Simulation summary

| Crystal | Space group | System | Functional | Remark | Result | observed |
|---|---|---|---|---|---|---|
| SiC | P-6m2 | - | GGA-PBEsol | - | volume 10.9 Å³/atom | SiC (24-layer polytype, R3m): volume = 10.37 Å³/atom (diffraction) |
| Zr3Ga2 | P4/mbm | (100) surface, 11.0 Å film | GGA-PBE | - | surface energy 1.98 J/m2 | - |
| CoAuSi2 | Pmn21, orthorhombic | (1 0 0) surface, 7.0 Å film | GGA-PBE | - | surface energy 1.29 J/m2 | - |
| CaHgF4 | Cmmm | (010) surface, 11.1 Å film | rSCAN | - | ionization energy 7.48 eV | - |
| elemental lead (Pb) | - | slab model of the (001) surface, about 7 Å thick, with Bi for the outermost Pb | GGA-PBEsol | - | density of states within about 0.2 eV of the Fermi level 0.646 states/eV per atom | - |
| TaRu2Al | P4/mmm, tetragonal | - | GGA-PBE | doubtful: it includes the strain energy of another functional's geometry | energy of formation -0.65 eV/atom | - |
| yttrium sesquioxide (Y2O3) | R-3c, rhombohedral | (0001) surface, 7.6 Å film | LDA | doubtful: it includes the strain energy of another functional's geometry | surface energy 1.64 J/m2 | Y2O3 (cubic, Ia-3): mean surface energy = 1.66 J/m² (surface enthalpy) |
| AlCu | P4/mmm, tetragonal | - | GGA-PBEsol | - | density of states within about 0.2 eV of the Fermi level 0.329 states/eV per atom; mean Fermi velocity 9.475 10⁵ m/s | - |
| GeSb2STe3 | R3m | sheet, 1 layer | LDA | - | cleavage energy 0.40 J/m2 | - |
| Ni3Sn2Sb2 | C2/m | - | GGA-PBE | - | shortest distance between two atoms 2.540 Å | - |
| WTi5C6 | C2/m, monoclinic | (1 0 0) surface, 19.2 Å film | r²SCAN | - | work function 4.05 eV | - |
| lanthanum oxyselenide (La2O2Se) | P-3m1, trigonal | neutral O vacancy defect (Vac_O), 30-atom cell, from the pure elements | r²SCAN | doubtful: it includes the strain energy of another functional's geometry | defect formation energy 6.76 eV | - |
| ordered MoSi0.5Ge0.5 | - | slab model of the (100) surface, about 10 Å thick | GGA-PBEsol | - | work function 4.34 eV | - |
| Sn2SiGeO8 | Immm, orthorhombic | - | GGA-PBEsol | - | shear modulus (Hill average) 115.0 GPa; Young's modulus (Hill average) 295.4 GPa; energy of mixing from SnGeO4 and SnSiO4 in the Cmmm structure 3.102 meV/atom; hole mass (harmonic mean over directions) 1.336 m_e; highest zone-centre vibration of the computed cell 800.5 cm⁻¹ | - |
| ThCr2Si2-type BaPd2As2 | I4/mmm | Y substituting for Ba, 1 in 5 | GGA-PBE | - | substitution energy -0.07 eV | - |
| alpha-cristobalite-like carbon dioxide | - | (1 0 0) surface, 8.2 Å film | HSE06@PBE | - | computed smallest direct gap 7.337 eV | - |
| antifluorite dilithium selenide | - | (1 1 1) surface, 6.9 Å film | PBEsol+D3 | - | ionization energy 4.54 eV | - |
| TiMoSi4 | F222, orthorhombic | - | GGA-PBE | - | volume 13.9 Å³/atom | - |
| BaZrAl4Ge4 | P2/m, monoclinic | - | r2SCAN+rVV10 | doubtful: it includes the strain energy of another functional's geometry | energy of formation -0.28 eV/atom | - |
| zinc monoxide (ZnO) | F-43m, cubic | (1 1 0) surface, 8.0 Å film | LDA | doubtful: it includes the strain energy of another functional's geometry | surface energy 1.18 J/m2 | - |
| bismuth(III) oxychloride (BiOCl) | - | 2D sheet | RPBE | - | computed band gap 2.87 eV | - |
| SnSi2 | Imma, orthorhombic | - | GGA-PBE | - | computed band gap 0.00 eV | - |
| ordered Hf0.75Zr0.25O2 | Pmm2, orthorhombic | vanadium substituting for Hf (site 1 of 2), 1 in 6 | B3LYP | - | computed gap between filled and empty levels 3.048 eV; largest spin moment on one atom 0.951 μB | - |
| MnVO4 | Cmmm | (100) surface, 6.3 Å film | GGA-PBEsol | - | net moment 0.60 μB/atom | - |
| Mg2GeSiO6 | R3, rhombohedral | In substituting for Si (In_Si), 1 in 4 | GGA-PBE | - | net spin moment of the cell 1 μB; largest spin moment on one atom 0.078 μB | - |
| InGa3Al2N6 | P3m1 | neutral Ga vacancy (site 3 of 3), 36-atom cell | GGA-PBEsol | doubtful: the moment doesn't fit the electron count, so bands are partly filled on this k-mesh | net spin moment of the cell 2.839 μB; largest spin moment on one atom 0.470 μB | - |
| alpha-germanium(II) selenide | - | 2D sheet, 3 layers | rev-vdW-DF2 | - | mean distance to the nearest neighbour 2.564 Å; height between the outermost atoms 13.66 Å; mean spacing of the layers 5.540 Å | - |
| aluminium arsenide (AlAs) | - | (1 1 0) surface, 6.1 Å film | PBE0@PBE | - | electron affinity 4.55 eV | AlAs (F-43m): electron affinity = 3.5 eV (approximate value) |
| In2Ga2PAs3 | R3m, rhombohedral | (11-20) surface, 8.2 Å film | PET-MAD-S 1.6 (machine-learned potential) | - | surface energy 0.55 J/m2 | - |
| In3TeSeS | Cm | - | PBE+D3(BJ) | - | volume 30.5 Å³/atom | - |
| ordered Zr0.5Hf0.5C | R-3m, rhombohedral | - | LDA | - | computed band gap 0.00 eV | - |
| La2BC3 | Amm2, orthorhombic | - | SevenNet-0 (machine-learned potential) | doubtful: the cell and its end members may not have kept one structure | energy of mixing from LaC2 and LaB2 in the I4/mmm structure -49.81 meV/atom | - |